DFT results

| Crystal | Symmetry | Case | Theory | Volume per atom [A^3/atom] | experiment |
|---|---|---|---|---|---|
| ThCaRb₂O₄ | P2/m | +2.4% isotropic strain within the (010) plane | DFT (PBEsol) | 18.7 | - |
| Pb₄S₃Se₃Te₂ | P3m1 | - | r²SCAN+rVV10 | 27.7 | - |
| Pd₂RbK₃H₄ | Amm2 | - | MACE-MPA-0 (machine-learned potential) | 22.1 | - |
| Zn₃AuPt₂ | P4/mmm | at p = 3 GPa | vdW-DF-C09 | 14.3 | - |
| AlRh₂Mo | P4/mmm | - | DFT (PBEsol) | 13.7 | - |
| CuLaC₂ | Amm2 | - | PET-OMat-S (machine-learned potential) | 14.5 | - |
| Ni2CuAl3 | Cmmm | at 20 GPa | EAM (force field) | 11.8 | - |
| Ti₂HfSiC₄ | P3m1 | - | DFT (r2SCAN) | 13.0 | - |
| PtMnO₄ | P1̄ | - | r²SCAN+rVV10 | 11.0 | - |
| CdHOF | Pmn21 | - | r²SCAN+D3(BJ) | 11.4 | - |
| Sn7C | P-43m | - | DFT (r2SCAN) | 29.7 | - |
| GaAlP2 | I-42d | - | vdW-DF3-opt1 | 20.4 | - |
| Pt (platinum) | - | +3% strain applied along the [001] axis | DFT (r2SCAN) | 15.4 | unstrained Pt (Fm-3m): volume = 15.09 Å³/atom (diffraction) |
| LuAu4Sn | P6/mmm | - | DFT (PBEsol) | 19.6 | - |
| BiY₂O₂ | I4/mmm | +2.4% isotropic strain within the (100) plane | hybrid DFT (HSE06) | 20.7 | - |
| Zn₂MgSe₂Te | P3m1 | - | DFT (r2SCAN) | 26.0 | - |